Computed values

[r²SCAN+rVV10] Mg2Cd2Te3Se in C2: ΔE_f = -0.8 eV/atom
[DFT-r2SCAN] CePd2Zn3 in P6/mmm: ΔE_f = -0.6 eV/atom
[DFT-r2SCAN] TiRh3 in Pm-3m, no. 221: ΔE_f = -0.7 eV/atom
[DFT-r2SCAN] Y4BS3 in Pm-3m, no. 221: ΔE_f = -1.8 eV/atom
[DFT-r2SCAN] Sc4GeN3 in P6_3/mmc, no. 194: ΔE_f = -1.8 eV/atom
[r²SCAN+rVV10] BiCu3S3 in P2_12_12_1, no. 19: ΔE_f = -0.3 eV/atom; vs measured: formation enthalpy = -209.9 kJ/mol (298 K, EMF)
[DFT-r2SCAN] ScTiN2 in R-3m: ΔE_f = -2.1 eV/atom
[DFT-r2SCAN] PbBeGeO4 in Cm, no. 8: ΔE_f = -2.0 eV/atom
[r²SCANh] Zr3TiSn4O12 in Pm, no. 6: ΔE_f = -2.6 eV/atom
[DFT-r2SCAN] KNbO3 in Amm2: ΔE_f = -2.8 eV/atom; vs measured: formation enthalpy = -1336 kJ/mol (orthorhombic perovskite, powder, 298 K, oxide melt solution calorimetry with thermochemical cycle)
[DFT-r2SCAN] VO in Pmmn, no. 59: ΔE_f = -2.2 eV/atom; vs measured: VO (face-centred cubic, Fm-3m): formation enthalpy = -431.8 kJ/mol (298 K)
[DFT-r2SCAN] PbGd2Se4 in P2/m, no. 10: ΔE_f = -1.7 eV/atom
[r²SCAN+rVV10] HoAsO4 in I4_1/a, no. 88: ΔE_f = -2.7 eV/atom
[DFT-r2SCAN] Hf3IrN in Cmcm: ΔE_f = -1.3 eV/atom
[DFT-r2SCAN] PbGa2O4 in Ama2: ΔE_f = -1.8 eV/atom
[DFT-r2SCAN] Ba2LaMn2O7 in I4/mmm: ΔE_f = -2.8 eV/atom
[DFT-r2SCAN] KNbAs2O8 in P21/c: ΔE_f = -1.9 eV/atom
[r²SCAN+rVV10] Hg2CdTe2S in Cmc2_1, no. 36: ΔE_f = -0.3 eV/atom
[DFT-HSE06] Th2(CN2)N2 in P-3m1: ΔE_f = -1.4 eV/atom
[DFT-PBEsol] NdIr3B2 in P6/mmm: ΔE_f = -0.6 eV/atom
[DFT-r2SCAN] KCa2LaF8 in P4/mmm, no. 123: ΔE_f = -4.1 eV/atom
[r²SCAN+U+rVV10] Mg2MnF6 in P-31m: ΔE_f = -3.5 eV/atom
[r²SCAN+rVV10] Mg2HgZnS4 in I-42m, no. 121: ΔE_f = -1.1 eV/atom
[r²SCANh] Hf2TiO6 in Pbcn, no. 60: ΔE_f = -3.7 eV/atom